Computed values

Crystal & Symmetry & System & Theory & Remark & Result & lab value \\
\hline
tetragonal ZnAuAgSiS$_{4}$ & I$\bar{4}$, no. 82 & biaxial ε$_{∥}$ = +1%, (001) plane & DFT-r2SCAN & doubtful & direction-averaged hole mass m$_{h}$ (harmonic mean) 1.033 m_e & - \\
tetragonal SrO$_{2}$ & I4/mmm, no. 139 & ε_[100] = +2%, uniaxial & DFT-HSE06 & - & calculated minimum vertical band gap 4.492 eV; strain energy 2.578 meV/atom; uniaxial tensile stress (negative in compression) 2.885 GPa & - \\
tetragonal Ni$_{2}$Fe$_{5}$Mn & P4/mmm, no. 123 & - & MEAM (force field) & - & G$_{Hill}$ 61.50 GPa; Young's modulus (Voigt–Reuss–Hill average) 164.1 GPa; largest normal-mode wavenumber at the simulation cell's Brillouin-zone center 284.7 cm-1; relative energy E$_{rel}$ (reference: I4/mmm ordering) -1.817 meV/atom; ν$_{H}$ 0.334 & - \\
YMn2C2 & I4/mmm & spins alternating (100) planes & DFT (LDA) & doubtful: it includes the strain energy of another functional's geometry & energy difference ΔE with respect to the ferromagnetically initialised state -3.70 meV per Mn atom & - \\
CuAl2-type Mo$_{2}$B & - & biaxial ε$_{∥}$ = +0.5%, (001) plane & DFT (LDA) & - & calculated band gap E$_{g}$ 0.00 eV & unstrained Mo2B (I4/mcm): band gap 0 eV (a metal, no gap) \\
tetragonal PdPt$_{6}$Fe & P4/mmm, no. 123 & - & PBEsol+SOC & - & magnetic moment per atom 0.54 Bohr magnetons per atom & - \\
trüstedtite (Ni$_{3}$Se$_{4}$) & - & biaxial ε$_{∥}$ = +1%, (001) plane & DFT-HSE06 & - & density of states within about 0.4 eV of the Fermi energy 0.429 states/eV per atom; strain energy 1.581 meV/atom; average in-plane stress (tensile positive) 1.509 GPa & - \\
rock-salt CaO & Fm$\bar{3}$m, no. 225 & biaxial ε$_{∥}$ = -2.4%, (110) plane & DFT-PBEsol & - & mean atomic volume 13.2 Å³ per atom & unstrained CaO (Fm-3m): volume 13.97 Å³/atom (293 K, diffraction) \\
tetragonal Nb$_{2}$La$_{2}$SrO$_{9}$ & I4/mmm, no. 139 & - & PBE0 & - & calculated minimum vertical band gap 3.989 eV & - \\
tetragonal Ir$_{3}$ZrY$_{2}$ & P4/mmm, no. 123 & biaxial ε$_{∥}$ = -1%, (001) plane & DFT-r2SCAN & - & average in-plane stress (tensile positive) -2.686 GPa & - \\
rhombohedral TaLaMg$_{2}$O$_{6}$ & R$\bar{3}$, no. 148 & - & TASK & - & calculated band gap E$_{g}$ 5.47 eV & - \\
monoclinic La$_{8}$Sb$_{3}$As$_{2}$S$_{3}$ & C2/m, no. 12 & ε_[001] = +1%, uniaxial & HSEsol+SOC & - & density of states within about 0.4 eV of the Fermi energy 0.307 states/eV per atom & - \\
pyrite LiO$_{2}$ & - & at 5 gigapascals & DFT-r2SCAN & - & a-axis length 4.658 Å; D$_{calc}$ 2.559 g cm⁻³; average nearest-neighbour interatomic distance 1.565 Å; shortest O nearest-neighbour distance 1.338 Å; first-shell O bond distance (max.) 1.338 Å; volumetric strain -6.912 % & - \\
tetragonal SnCu$_{4}$O$_{5}$ & I4/m, no. 87 & - & MACE-MPA-0 (machine-learned potential) & - & minimum optical phonon frequency ω$_{min}$ at the Γ point (imaginary modes negative) -151.5 cm-1 & - \\
orthorhombic Ni$_{2}$LaSiN & Cmcm, no. 63 & - & DFT-PBEsol & - & spectral reflectance at 589 nm 50.91 %; 589 nm refractive index 2.425; imaginary refractive index (589 nm) 2.833; 193 nm refractive index 1.958; imaginary refractive index (193 nm) 1.523 & - \\
trigonal TiRu$_{2}$VN$_{4}$ & P3m1, no. 156 & - & DFT-r2SCAN & - & D$_{calc}$ 7.654 g cm⁻³; average nearest-neighbour interatomic distance 2.038 Å; a-axis length 2.857 Å; c 10.95 Å; Ti-site bond length averaged over the 6 nearest neighbours 2.064 Å & - \\
BAl3P2As2 & Cmm2 & - & vdW-DF-cx & - & mean atomic volume 19.7 Å³ per atom & - \\
triclinic InPS$_{3}$Se & P1, no. 1 & - & DFT (LDA) & - & electron band mass 0.33 m_e & - \\
tetragonal Ni$_{2}$Co$_{2}$GeSi & P4mm, no. 99 & - & DFT-PBEsol & - & B$_{0}$ 204 GPa & - \\
rhombohedral TiBaO$_{3}$ & R3m, no. 160 & - & r²SCAN+D3(BJ)-ATM & - & calculated band gap E$_{g}$ 2.80 eV & TiBaO3 (P4mm): band gap 3.3 eV \\
hexagonal CoMnGe & P$\bar{6}$2m, no. 189 & - & DFT-PBEsol & doubtful & c 3.493 Å & - \\
FeCo2PtN & P4/mmm & - & SevenNet-0 (machine-learned potential) & - & mean atomic volume 10.7 Å³ per atom & - \\
rhombohedral ZrTe$_{2}$ & R$\bar{3}$m, no. 166 & - & DFT (LDA) & - & mean atomic volume 29.4 Å³ per atom & - \\
triclinic C$_{4}$H$_{4}$Cl$_{2}$ & P$\bar{1}$, no. 2 & at 3 gigapascals & r²SCAN+D3(BJ) & doubtful & direction-averaged hole mass m$_{h}$ (harmonic mean) 1.906 m_e & - \\
Nb2Sn3Pb & Fdd2 & - & HISS+SOC & - & density of states within about 0.4 eV of the Fermi energy 0.411 states/eV per atom & - \\
V2Pd2GeSi & Pmc21 & - & DFT-HSE06 & - & calculated band gap E$_{g}$ 0.00 eV & - \\
cubic CdNaF$_{3}$ & Pm$\bar{3}$m, no. 221 & - & evGW0@r²SCAN & - & calculated band gap E$_{g}$ 6.28 eV & - \\
Sn4P5N3 & R3 & - & DFT-r2SCAN & - & mean atomic volume 17.0 Å³ per atom & - \\
cubic Mn$_{3}$Si & Pm$\bar{3}$m, no. 221 & - & DFT-PBEsol & - & minimum optical phonon frequency ω$_{min}$ at the Γ point (imaginary modes negative) 232.0 cm-1 & - \\
GeSiO4 & C2221 & +1.5% biaxial strain in the (010) plane & GW (G0W0 from PBE) & - & calculated band gap E$_{g}$ 7.47 eV & - \\
triclinic C$_{14}$H$_{4}$S$_{12}$ & P$\bar{1}$, no. 2 & - & r²SCAN+D3(BJ)-ATM & - & electron band mass 2.60 m_e & - \\
tetragonal InPt$_{6}$Sb & P4/mmm, no. 123 & - & HSE12s & - & density of states within about 0.2 eV of the Fermi energy 0.279 states/eV per atom & - \\